Calculated properties

orthorhombic InAg₂ (Cmcm) (+1.5% biaxial strain in (001), no Poisson relaxation) was studied in r²SCAN, where its ⟨d_NN⟩ equals 2.939 angstrom, its distance from indium to the closest atom in its first coordination shell equals 2.970 angstrom and its first-shell In bond distance (max.) equals 3.170 angstrom.
cubic AuBC₄N₄ (P4̄3m) was studied in HSE06, where its calculated smallest direct gap equals 5.473 eV.
hexagonal LuFrTe₂ (P6₃/mmc) was studied in PET-MAD-S 1.6 (machine-learned potential), where its C44 equals 15.11 GPa, its ν_VRH equals 0.246, its longitudinal sound speed in the polycrystalline material equals 2.669 km/s, its S-wave velocity of the polycrystalline material equals 1.550 km/s and its θ_D from the mean sound velocity equals 151.2 K.
AlTa₂C MAX phase (P6₃/mmc) ((101̄0) biaxial strain, ε = +2.4%) was studied in SCAN+rVV10, where its N(E) within ~0.2 eV of E_F equals 0.318 states/eV per atom, its E(ε) − E(0) equals 18.47 meV atom⁻¹ and its average in-plane stress (tensile positive) equals 8.568 GPa.
Within HSE06, cubic MgSc₃O (Pm3̄m) is found to have a volume of 17.9 Å³/atom.
monoclinic AlGa₄BN₂As₄ (Cm) was studied in r²SCAN, where its formation energy equals -0.15 eV atom⁻¹.
InGa3As4 (R3m) was studied in TPSS (remark: doubtful: it includes the strain energy of another functional's geometry), where its formation energy equals -0.28 eV atom⁻¹.
Within bond-order (force field), hexagonal cadmium telluride (shear strain of +4.5% between the [112̄0] and [11̄00] directions) (remark: without LO-TO splitting) is found to have a highest Γ-point phonon frequency of 185 cm^-1. Experiment gives unstrained CdTe (F-43m) a highest zone-centre phonon of 141 cm⁻¹ (Raman scattering).
Within r²SCAN, tetragonal Ni₃Ca₂P₄ (P4̄m2) is found to have a N(E) within ~0.2 eV of E_F of 0.443 states/eV per atom.
monoclinic SnSi₅P₈ (Pm) was studied in PET-MAD-S 1.6 (machine-learned potential), where its lowest zone-centre optic mode frequency (negative when imaginary) equals -91.35 cm^-1.
Within r²SCAN, tetragonal GaFe₇ (I4/mmm) (+3% biaxial strain in (110), no Poisson relaxation) is found to have a lowest zone-centre optic mode frequency (negative when imaginary) of 131.3 cm^-1.
rhombohedral IrSF (R3m) was studied in rVV10, where its volume equals 16.4 Å³/atom.
tetragonal GaCd₂CuS₄ (I4̄) was studied in HISS, where its volume equals 21.7 Å³/atom.
Within GGA-PBEsol, rhombohedral In₂BAl₂N₅ (R3m) is found to have a volume of 11.5 Å³/atom.
SnHg3ZnTe5 (R3m) was studied in PET-OMAD-S (machine-learned potential), where its volume equals 35.0 Å³/atom.
Within evGW@r2SCAN, vacancy-ordered double perovskite cesium hexachloroplumbate(IV) (fixed Cs₂GeCl₆ cell) is found to have a calculated smallest direct gap of 4.159 eV.
monoclinic WSTe (Pm) was studied in r2SCAN+D3(BJ), where its unit-cell edge length a equals 5.721 angstrom, its b-axis length equals 3.341 angstrom, its unit-cell parameter c equals 7.119 angstrom, its mass per unit volume equals 8.501 g cm⁻³, its ⟨d_NN⟩ equals 2.501 angstrom and its mean S–neighbor distance (3 nearest neighbors) equals 2.402 angstrom.
Within v2-sregTM, monoclinic BiYRb₂Te₄ (P2/m) (remark: doubtful) is found to have an electron effective mass of 0.25 m0.
Within optB88-vdW, orthorhombic KRbSe (Pnma) (remark: doubtful: it includes the strain energy of another functional's geometry) is found to have a formation energy of -1.22 eV atom⁻¹.
Within r²SCAN, orthorhombic nickel disulfide (NiS₂) (Pnnm) is found to have a formation energy of -0.33 eV atom⁻¹. In the lab, NiS2 (Pa-3) shows a formation enthalpy of -131.4 kJ/mol (298 K).
cubic Zn₃HgSe₄ (P4̄3m) was studied in r2SCAN-L, where its formation energy equals -0.62 eV atom⁻¹.
Within PET-OMAD-S (machine-learned potential), rhombohedral PbTlTeI (R3m) is found to have a Hill-averaged shear modulus G_H of 9.92 GPa, a Hill-averaged Young's modulus of 26.52 GPa, a C11 of 36.72 GPa, a C12 of 21.25 GPa, a C13 of 21.73 GPa and a C33 of 40.88 GPa.
tetragonal Cu₄Zn₄As₃P (I4mm) was studied in GGA-PBEsol, where its formation energy equals -0.04 eV atom⁻¹.
monoclinic LiIBr₂ (C2/m) was studied in GGA-PBEsol, where its ω_max(Γ) of the simulation cell equals 238.3 cm^-1.
trigonal MoRbTeO₆ (P312) was studied in PET-OMat-S (machine-learned potential) (remark: without LO-TO splitting), where its highest Γ-point phonon frequency equals 639 cm^-1.
monoclinic Sn₇Ge₆PbSi₂ (Pm) was studied in GGA-PBEsol, where its volume equals 28.4 Å³/atom.
cubic AlZnAgTi (F4̄3m) was studied in GGA-PBEsol, where its formation energy equals -0.11 eV atom⁻¹.
cubic ZnMnIn₂F₆ (Fm3̄m) was studied in OFR2, where its max. atomic spin moment m_s equals 4.564 Bohr magnetons.
Within MS-PBEl, orthorhombic PdRu₃Zr₂Si₃ (Amm2) (remark: doubtful: it includes the strain energy of another functional's geometry) is found to have a formation energy of -0.75 eV atom⁻¹.
Within HSEsol, ZrAs (R3m) is found to have a N(E) within ~0.2 eV of E_F of 0.163 states/eV per atom and an average band velocity magnitude at E_F of 3.254 10⁵ m/s.
tetragonal Ag₅MgSr (I4̄m2) was studied in GGA-PBEsol, where its calculated E_gap equals 0.00 eV.
Within HSE06, Hf3Si4C7 (R3m) is found to have a volume of 12.6 Å³/atom.